According to LAK, geikielite (MgTiO3) (R-3) (on the r2SCAN structure) has a calculated minimum direct band gap of 4.21 eV. In experiments on MgTiO3 (R-3), the band gap is 3.7 eV (geikielite).
According to BLYP, rock-salt LiH has an E_form of -0.48 eV/atom. Experiment gives it a formation enthalpy of -21.61 kcal/mol, or -0.4686 eV/atom (rock-salt, 298 K).
At the B3LYP level, chalcopyrite CuGaTe2 shows a calculated minimum direct band gap of 1.25 eV. Measurements on it find a band gap of 1.23 eV (chalcopyrite).
At the optB86b-vdW level, PrPt2 (Fd-3m) shows a volume per atom of 19.6 Å³/atom. Measurements on it find a volume of 19.09 Å³/atom (diffraction).
According to r²SCAN, spinel CuRh2S4 (Fd-3m) has an E_form of -0.58 eV/atom.
According to PBE0, double perovskite Sr2YbNbO6 has a lattice parameter a of 5.774 Å, a b lattice parameter of 5.833 Å, a length of lattice vector c of 10.001 Å and a ∠(a, c) of 125.06 deg. As measured, it has a = 5.79, b = 5.817 Å (295 K, neutron powder diffraction, on the paper's own axes).
At the r2SCAN+D3 level, rock-salt YbS shows an isotropic shear modulus of 58.4 GPa, a polycrystalline elastic modulus E of 138 GPa, an aggregate Poisson's ratio of 0.178, a c11 of 193 GPa, a c12 of 10.2 GPa and a c13 of 10.2 GPa.
According to GGA-PBEsol, enargite-type Cu3PS4 has a calculated bandgap energy of 1.06 eV.
According to vdW-DF2, Zr2InC MAX phase (P63/mmc) has a c33 of 187 GPa, a c44 of 60.7 GPa and a c66 of 81.3 GPa.
According to MS2, LaB6 (Pm-3m) has a volume per atom of 10.1 Å³/atom. As measured, it has a volume of 10.26 Å³/atom (diffraction).
According to r²SCAN, rock-salt KCl (Fm-3m) has a bulk modulus of 19 GPa. In experiments on it, the bulk modulus is 17 GPa (single crystal, from elastic constants).
According to PBE+U, double perovskite Ba2CoWO6 has an optical dielectric constant of 5.07.
According to RPBE, Ti3AlC2 (P6_3/mmc) has a c33 of 284 GPa, a c44 of 114 GPa and a c66 of 134 GPa.
According to revPBE+D3, Be3Mn4Si3O12S (P-43n) (remark: D3 may have made this false) has an E_form of -2.23 eV/atom.
According to r2SCAN0, vacancy-ordered double perovskite Cs2SnBr6 (Fm-3m) (lattice parameters and atomic positions from r2SCAN+rVV10) has a calculated bandgap energy of 3.29 eV.
At the PBE0 level, cubic NiS2 shows a calculated bandgap energy of 3.04 eV. Measurements on it find a band gap of 0.3 eV (pyrite).
At the BEEF-vdW, with its ensemble's spread level, A15 V3Ir (Pm-3n) shows an E_form of -0.47 eV/atom.
At the GGA-PBEsol level, Sr(NO3)2 (Pa-3) (on the r2SCAN structure) (remark: on the structure from r²SCAN, of the electrons alone, at long wavelengths) shows an optical refractive index of 1.61 and a birefringence Δn of 0.000. Experimentally, it has a refractive index of 1.588 (single crystal, at 589 nm, 298 K).
According to HSE06+D3, NaInSe2 (R-3m) has an E_form of -0.99 eV/atom.
According to optB88-vdW, double perovskite La2MgTiO6 has an E_form of -3.58 eV/atom.
At the optB86b-vdW level, cubic ZrO2 (Fm-3m) shows a volume per atom of 11.0 Å³/atom. In the lab, it shows a volume of 10.99 Å³/atom (diffraction).
According to r²SCAN, K2WO4 (C2/m) has a cohesive energy of 5.36 eV/atom.
At the SCAN level, Sm4GaSbS9 (Aea2) shows an E_form of -1.78 eV/atom.
According to optB88-vdW, Hf2InC MAX phase has a lattice parameter a of 3.324 Å and a length of lattice vector c of 14.793 Å. Experiment gives it a = 3.309, c = 14.723 Å (powder).